r²SCAN-L predicts that Cr2O8Sr3 (R-3m, rhombohedral) (remark: doubtful: differences from other cells or methods may come from unequal k-meshes, smearings or other settings) has a largest spin moment on one atom of 0.905 μB. optB88-vdW predicts that the (100) surface of Ba2As (I4/mmm) (4.9 Å film) (remark: doubtful: it includes the strain energy of another functional's geometry) has a surface energy of 0.31 J/m². HSE06+D3(BJ) predicts that S-site Br (Br_{S}) (site 4 of 4) in ReS8VW2 (Pmm2, orthorhombic) (1 in 16) has a calculated widest gap near the Fermi level of 0.666 eV and a calculated gap between filled and empty levels of 0.000 eV. DFT (PBEsol) predicts that the (010) facet of Sc2Se3 (scandium sesquiselenide) (Fddd, orthorhombic) (10.7 Å film) has an electron affinity of 4.62 eV. v2-sregTM predicts that L21 AlCo2Ti has a density of states within about 0.4 eV of the Fermi level of 0.387 states/eV per atom, a spin polarisation near the Fermi level of 91.50 % and a largest spin moment on one atom of 0.684 μB. In experiments on AlCo2Ti (Fm-3m), the ordered moment is 0.35 μB (for Co). PET-OMat-S (machine-learned potential) predicts that Co2Mn (Cmcm, orthorhombic) (remark: without LO-TO splitting) has a highest zone-center phonon of 281 cm⁻¹. DFT (r2SCAN) predicts that MnMoP2 (P6_3/mmc, hexagonal) (remark: doubtful) has an elastic constant C44 of 168.4 GPa, a Poisson's ratio (Hill average) of 0.203, a longitudinal speed of sound in a polycrystal of 6.834 km/s, a transverse speed of sound in a polycrystal of 4.173 km/s and an elastic Debye temperature of 571.8 K. DFT (PBEsol) gives the CuIn2Ni2 (10-10) surface (P-3m1, trigonal) (10.7 Å film) a surface energy of 1.67 J/m². DFT (r2SCAN) gives the (11-20) surface of Sc2InS (R3m) (3.5 Å film) a surface energy of 1.11 J/m². hybrid DFT (HSE06) predicts that P-site S (SP) (site 2 of 3) in In6N2P3Sb (Pm, monoclinic) (1 in 6) (remark: doubtful: it includes the strain energy of another functional's geometry) has a substitution energy of -0.65 eV. SCAN predicts that AlPd2 (Pnma, orthorhombic) has a density of states within about 0.4 eV of the Fermi level of 0.347 states/eV per atom. r²SCAN+D3(BJ)-ATM predicts that an atomically thin sheet of Sn2O3 (ditin trioxide) (C2/m, monoclinic) (2 layers) has a cleavage energy of 0.30 J/m². DFT-LDA gives AgBa2CuSb2Sr2 (P-4m2, tetragonal) (remark: doubtful: it includes the strain energy of another functional's geometry) an energy of mixing from BaSrAgSb and BaSrCuSb in the F-43m structure of 0.507 meV/atom. DFT (r2SCAN) gives Cd-site Al (AlCd) in CdHg2MgTe4 (P-42m, tetragonal) (1 in 4) a lattice constant a of 6.559 Å, a lattice constant c of 6.518 Å, a mean distance from the doped site to its 4 nearest neighbours of 2.659 Å and a change in volume per atom of 0.149 %. PET-OMat-S (machine-learned potential) gives the MoTi (010) surface (Pmmn, orthorhombic) (8.9 Å film) a surface energy of 2.12 J/m². DFT (PBEsol) gives CuTe2Zr6 (P-62m, hexagonal) a bulk modulus of 123 GPa. HSE12s gives a neutral vacancy on the Au sublattice (VAu) in Au2Pd3Pt (P4/mmm, tetragonal) (24-atom cell) a density of states within about 0.4 eV of the Fermi level of 0.800 states/eV per atom. HSE12s gives the (001) surface of AlSiP3 (Pnma) (9.1 Å film) an ionization energy of 5.55 eV. DFT (PBEsol) gives Zr3InC (C2/m) a lowest optical phonon at the zone centre (negative if imaginary) of 92.25 cm⁻¹. optB86b-vdW predicts that BaMg2S3 (Immm, orthorhombic) has an electron effective mass of 0.45 electron masses. HSE06+D3(BJ) predicts that a sheet of HfZrVS6 (R3) (2 layers) (remark: doubtful) has an electron affinity of 5.91 eV. hybrid DFT (HSE06) predicts that a neutral Au-on-Se antisite defect (AuSe) in AuGaSe2 (P4_2/m, tetragonal) (32-atom cell, from the pure elements) (remark: doubtful: it includes the strain energy of another functional's geometry) has a formation energy of 2.64 eV. hybrid DFT (HSE06) predicts that the (110) surface of Nb2VW (Fm-3m) (4.5 Å film) has a calculated band gap of 0.00 eV. GAM predicts that the (010) surface of Ge3Te4 (C2/m) (9.9 Å film) (remark: doubtful: the cells may differ in a second way, such as a distortion that only some of them made, so their differences needn't come from the stated change) has a work function of 4.51 eV.